Computed values

β-silicon nitride; GGA-PBEsol; lowest optical phonon at the zone centre (negative if imaginary): 174.0 cm⁻¹; mean electronic relative permittivity: 4.317; vs experimental value: electronic permittivity = 4
high-temperature trivanadium pentoxide; LDA; net magnetic moment: 0.6 μB/atom